Simulation summary

When PbSnSSe (space group R3m) (-0.8% biaxial strain in the (0001) plane) is calculated with DFT-PBEsol, the out-of-plane strain ε⊥ for the (0001) orientation is 0.863 %.

When LuIn3 (space group Pm-3m) is calculated with DFT (r2SCAN), the density of states within about 0.2 eV of the Fermi energy is 0.414 states/eV per atom.

When an atomically thin sheet of TiSnS4 (at the lattice parameters of TiSnSe4) is calculated with DFT-PBE, the ionization potential is 6.76 eV.

We ran PET-OMat-S (machine-learned potential) on Ru3Nb2N5 (space group R-3m) and found that its volume per atom is 10.2 A^3/atom.

We ran PET-OMat-S (machine-learned potential) on SrYMg4 (space group P63mc) (remark: without LO-TO splitting) and found that its highest Γ-point phonon frequency is 279 cm⁻¹.

When Ni4AgCuSn2 (space group R3m) is calculated with PET-OMat-S (machine-learned potential), the volume per atom is 14.2 A^3/atom.

We ran PET-OMAD-S (machine-learned potential) on Ga2Al2N3As (space group Pm) (+2% strain applied along the [100] axis) and found that its volume per atom is 13.5 A^3/atom.

When ZnSiN2 (space group P3m1) is calculated with mBJ, the reciprocal of the direction-averaged inverse hole effective mass is 0.851 m_e.

We ran DFT (LDA) on an atomically thin sheet of MoS2 (at the lattice parameters of TaS2) and found that its density of states within about 0.2 eV of the Fermi energy is 0.399 states/eV per atom.

When GaAlAsSb (space group R3m) is calculated with DFT (LDA), the E_f is -0.21 eV per atom.

We ran PBE0 on BiIn2GaO6 (space group R3) and found that its calculated bandgap is 3.87 eV.

We ran optB88-vdW on PbTiO3 (space group Pm-3m) (at 20 GPa) and found that its volume per atom is 11.4 A^3/atom. As measured, PbTiO3 (P4mm) at ambient pressure has a volume of 12.68 Å³/atom (298 K, diffraction).

When ZrNiSi2 (space group Pmn21) (ε_biax = +1.6% in the (001) plane, all other strains zero) is calculated with PBE+rVV10L, the density of states within about 0.2 eV of the Fermi energy is 0.296 states/eV per atom.

We ran PBE+D3(BJ) on Au2Ga2SSe3 (space group P3m1) (at the lattice parameters of In2Ga2SSe3) and found that its average distance from each atom to its closest neighbor is 2.451 Å and its ⟨dNN⟩ (Au site, 4-fold coordination) is 2.424 Å.

We ran DFT-PBE on YCd4BiO4 (space group P4/mmm) and found that its VRH shear modulus G is 20.01 GPa, its isotropic Young's modulus in the Voigt–Reuss–Hill (VRH) scheme is 54.71 GPa, its elastic modulus C11 is 98.29 GPa, its elastic modulus C12 is 82.20 GPa, its elastic modulus C13 is 46.14 GPa and its elastic modulus C33 is 86.28 GPa.

We ran DFT-PBEsol on Ni2AsBi (space group P-6m2) (-1.5% (0001) biaxial strain) and found that its out-of-plane strain ε⊥ for the (0001) orientation is 2.365 %.

We ran PBE0@PBE on diopside (CaMgSi2O6) (space group C2/c) and found that its calculated bandgap is 7.54 eV.

We ran MACE-MPA-0+D3(BJ) (machine-learned potential) on ScY2AlO6 (space group P-6m2) (at the lattice parameters of ScIn2AlO6) and found that its elastic modulus C44 is 94.07 GPa, its Hill-averaged Poisson ratio is 0.338, its longitudinal sound speed in the polycrystalline material is 7.997 km s⁻¹, its isotropic aggregate VS is 3.959 km s⁻¹ and its θD^el is 577.1 K.

We ran DFT-PBEsol on a sheet of HfSnS2Se2 (+1.5% uniaxial strain in its plane, at right angles to a shortest lattice vector) and found that its strain-induced change in total energy is 1.568 meV per atom and its 2D uniaxial stress σ (positive in tension) is 0.819 N/m.

We ran DFT-PBE on an atomically thin sheet of NiO and found that its E_vac − EF is 4.87 eV.

When LaYAl2O6 (space group I-42m) (-3.6% strain applied along the [100] axis) is calculated with HSE06@PBE, the calculated minimum vertical band gap is 5.181 eV.

When CrFeB8 (space group P2/m) is calculated with DFT-PBEsol, the minimum first-shell coordination distance d_min of B is 1.702 Å and the distance from B to its farthest first-shell neighbor is 2.236 Å.

We ran DFT-PBE on an atomically thin sheet of VS2 and found that its net magnetization is 0.32 μ_B/atom.

We ran DFT-PBE on SnHgZnTe3 (space group P3m1) and found that its reciprocal of the direction-averaged inverse hole effective mass is 0.247 m_e.